| crystal | symmetry | case | theory | remark | result | experiment |
|---|---|---|---|---|---|---|
| trigonal ordered Mg0.5Zn0.5S | P3m1 | - | PET-MAD-S 1.6 (machine-learned potential) | without LO-TO splitting | ω_max(Γ) 363 cm⁻¹ | - |
| tetragonal K2TeCl4I2 | I4/mmm | - | DD-RSH-CAM | - | theoretical band gap 2.9 eV | - |
| monoclinic SeOCl2 | P21/m | - | r²SCAN+D3(BJ) | - | volume per atom 24 Å³ per atom | - |
| tetragonal CaRuC | P4/nmm | - | HSE06 | - | D(E) averaged from about 0.2 eV below to about 0.2 eV above E_F 0.179 states/eV per atom; Voigt–Reuss–Hill shear modulus 42.23 GPa; Young's modulus (Voigt–Reuss–Hill average) 104.3 GPa; elastic stiffness constant C11 204.1 GPa; elastic stiffness constant C12 78.85 GPa; elastic stiffness constant C13 14.12 GPa | - |
| TaMoCo3Ni3 | Amm2 | - | HSE06 | - | frequency of the lowest Γ-point optical mode (negative values denote imaginary frequencies) 107.9 cm⁻¹ | - |
| monoclinic TaSi2 | C2/m | -3% uniaxial deformation along [001] | PBEsol | - | D(E) averaged from about 0.2 eV below to about 0.2 eV above E_F 0.549 states/eV per atom; strain energy 12.16 meV atom⁻¹; longitudinal stress in uniaxial tension (+) or compression (−) -7.796 GPa | - |
| tetragonal Hf3Ge2 | P4/mbm | P = 10 GPa | HSE03 | - | theoretical band gap 0.0 eV | Hf3Ge2 (P4/mbm) at ambient pressure: band gap 0 eV (metallic, no gap) |
| orthorhombic In7Pb5 | Pmm2 | - | r2SCAN | - | volume per atom 29 Å³ per atom | - |
| CrCoGe | P63/mmc | - | SevenNet-l3i5 (machine-learned potential) | - | volume per atom 12 Å³ per atom | volume 12.43 Å³/atom (300 K, diffraction) |
| Sc4PtAu2Ga | R-3m | - | r2SCAN | - | D(E) averaged from about 0.2 eV below to about 0.2 eV above E_F 0.603 states/eV per atom; Voigt–Reuss–Hill shear modulus 40.86 GPa; Young's modulus (Voigt–Reuss–Hill average) 109.5 GPa; elastic stiffness constant C11 174.0 GPa; elastic stiffness constant C12 94.04 GPa; elastic stiffness constant C13 73.63 GPa | - |
| tetragonal Pt3Al | I4/mcm | - | PBEsol | - | cell length a 5.450 Å; lattice parameter c 7.817 Å; mass density 17.52 g cm⁻³; average nearest-neighbor distance 2.614 Å | Pt3Al (phase not stated): density 17.453 g/cm³ (X-ray) |
| UFeGa | P-62m | +2.4% uniaxial strain along [0001], other dimensions held | PBEsol | - | net magnetic moment μ 0.2 Bohr magnetons per atom | - |